Simulation summary

Co2S (space group Cmcm), at p = 6 GPa / PBEsol+DMFT / computed band gap: 0.00 eV
C7H5P (space group Pc) / HSE06+D3 / computed band gap: 3.80 eV
ordered Ga0.2Al0.8As (space group I-4m2), +2% axial strain along [110] at fixed cross-section / HSE / computed band gap: 2.06 eV
KZnAs (space group P63/mmc) / TASK / computed band gap: 1.59 eV
Cs2NiCl5 (space group P4/mmm) / HSE / computed band gap: 1.85 eV
brookite (TiO2), uniaxial strain ε = +0.75% along [100] / B3PW91 / computed band gap: 4.04 eV; vs experiment: unstrained TiO2 (brookite, Pbca): band gap 3.0 eV
Ru9Al (space group P-6m2), cell parameters taken from Ru9Co / BLYP / computed band gap: 0.00 eV
BaNiO3 (space group P63mc), (0001) in-plane biaxial strain of +2.25% / BEEF-vdW / computed band gap: 1.24 eV
A15 Mo3Pt (space group Pm-3n), -2% biaxial strain in the (001) plane / MS1 / computed band gap: 0.00 eV; vs experiment: unstrained Mo3Pt (A15, Pm-3n): band gap 0 eV (a metal, no gap)
Al8C2S7O (space group Cm), +1.5% biaxial strain in the (010) plane / HSE / computed band gap: 3.04 eV
RbInI4O12 (space group C2), (001) in-plane biaxial strain of -0.5% / GGA-PBEsol / computed band gap: 3.04 eV
Mo2TaV3C4 (space group P-3m1) / GGA-PBEsol / computed band gap: 0.00 eV
BaEu2Cu6Al3 (space group C2/m) / HSE12s / computed band gap: 0.00 eV
Cu3PSe4 (space group I-42m) / TPSSh / computed band gap: 0.83 eV; vs experiment: Cu3PSe4 (Pmn21): band gap 1.35 eV (optical band gap)
Hf2MnCo3 (space group R-3m) / OFR2 / computed band gap: 0.00 eV
Ga4PAsSb2 (space group I-42m) / GW (G₀W₀@HSE06) / computed band gap: 1.28 eV
Li12As2BiP (space group Imm2), uniaxial strain ε = -3.6% along [010] / HSE / computed band gap: 0.90 eV
MoNiAg2Al6 (space group Amm2), -3% axial strain along [100] at fixed cross-section / HSE / computed band gap: 0.00 eV
Pb2Sn2AsSb3 (space group C2), on the lattice of Cd2Sn2AsSb3 / HSE / computed band gap: 0.00 eV
ZrSe3 (space group Cmcm), -3% biaxial strain in the (010) plane, other dimensions held / HSE06+D3(BJ) (remark: doubtful) / computed band gap: 0.40 eV; vs experiment: ZrSe3 (P21/m): optical gap 1.1 eV (for indirect transitions, at room temperature, from a Tauc plot of absorption, on a single crystal)
NaBSe2 (space group I-42d) / HSE / computed band gap: 3.42 eV
TiTa2Ge2 (space group P4/mbm), applied [001]–[100] shear of +6.75% / r²SCAN / computed band gap: 0.00 eV
Pd7AgCuSn3 (space group Imm2), on the lattice of Ni7AgCuSn3 / HSE / computed band gap: 0.00 eV
YAlGaN3 (space group Imm2) / r²SCAN / computed band gap: 1.98 eV
C18H10Cl2P2 (space group P21/c) / r²SCAN+D3(BJ) / computed band gap: 2.76 eV
CaPtO3 (space group Cmcm) / r²SCAN0 / computed band gap: 4.03 eV
TbMnSb2 (space group P4/nmm), (001) in-plane biaxial strain of +1.2% / PBEsol+DMFT (remark: 4f levels left out) / computed band gap: 0.00 eV
ZrIrAl (space group P-62m) / r²SCAN+SOC / computed band gap: 0.00 eV
Sn2PbBi2 (space group I4/mmm) / HSE / computed band gap: 0.00 eV
Cs2MnF6 (space group P-3m1) / B1WC / computed band gap: 4.98 eV
Na2UO4 (space group Pbam) / HSE / computed band gap: 3.86 eV
InGa2Al3As6 (space group P3m1), uniaxial strain ε = +1.6% along [11-20] / DD-r²SCANH / computed band gap: 1.27 eV